1. orthorhombic strontium palladium indium hydride Sr2Pd2InH4 in Immm, non-spin-polarized: r²SCAN volume 16.2 Å³ per atom
2. monoclinic potassium silver fluoride K2AgF6 in C2/m: r²SCAN volume 14.9 Å³ per atom
3. trigonal calcium yttrium telluride Ca2Y2Te5 in P-3m1: r²SCAN+rVV10 volume 33.4 Å³ per atom
4. RaFeO3 in R-3m: r²SCAN+U volume 13.7 Å³ per atom
5. α-quartz GeO2 in P3121: GGA-PBE volume 14.4 Å³ per atom; vs measured: volume = 13.53 Å³/atom (diffraction)
6. Ti2ZnB2 in Cmmm: GGA-PBE volume 11.3 Å³ per atom
7. monoclinic Y-Pt-Sn compound YPt2Sn2 in P21/m: r²SCAN volume 22.5 Å³ per atom
8. monoclinic potassium chromium silver arsenide K4CrAgAs3 in P21/m: r²SCAN volume 31.0 Å³ per atom
9. HfZrO4 in P21: r²SCAN volume 11.3 Å³ per atom
10. monoclinic calcium chromium fluoride CaCrF5 in C2/c: r²SCAN volume 14.1 Å³ per atom; vs measured: volume = 14.11 Å³/atom (diffraction)
11. orthorhombic silver copper selenide AgCuSe in Pnma: r²SCAN+rVV10 volume 18.6 Å³ per atom; vs measured: AgCuSe (Pmmn): volume = 17.57 Å³/atom (diffraction)
12. orthorhombic Ca-Pb compound Ca2Pb in Pnma: GGA-PBE volume 33.1 Å³ per atom
13. tetragonal sodium silver tin telluride NaAgSnTe2 in P4/nmm: HSEsol volume 27.5 Å³ per atom
14. hexagonal molybdenum nickel phosphide MoNi2P3 in P-6m2: r²SCAN volume 13.0 Å³ per atom
15. cubic scandium zinc aluminum oxide Sc6ZnAlO2 in Fm-3m: r²SCAN volume 16.6 Å³ per atom
16. hexagonal lutetium cobalt silicide LuCo3Si2 in P6/mmm: GGA-PBE volume 13.3 Å³ per atom
17. rhombohedral CsBO2 in R-3c: r²SCAN volume 18.9 Å³ per atom; vs measured: volume = 18.71 Å³/atom (diffraction)
18. cubic potassium silver oxide K3AgO in Pm-3m: r²SCAN+rVV10 volume 28.9 Å³ per atom
19. monoclinic lithium lutetium selenide LiLu5Se8 in Cm: r²SCAN+rVV10 volume 25.2 Å³ per atom
20. Th2Sn in P63/mmc: r²SCAN volume 30.2 Å³ per atom
21. cubic thallium zinc bromide Tl2ZnBr4 in Fd-3m: r²SCAN+rVV10 volume 34.3 Å³ per atom
22. tetragonal strontium cerium nitride SrCeN2 in P4/mmm: r²SCAN volume 16.9 Å³ per atom; vs measured: SrCeN2 (R-3m): volume = 17.00 Å³/atom (diffraction)
23. Cu4Au3 in R-3m: r²SCAN volume 14.6 Å³ per atom
24. orthorhombic AlSCl in Pca21: r²SCAN+rVV10 volume 23.7 Å³ per atom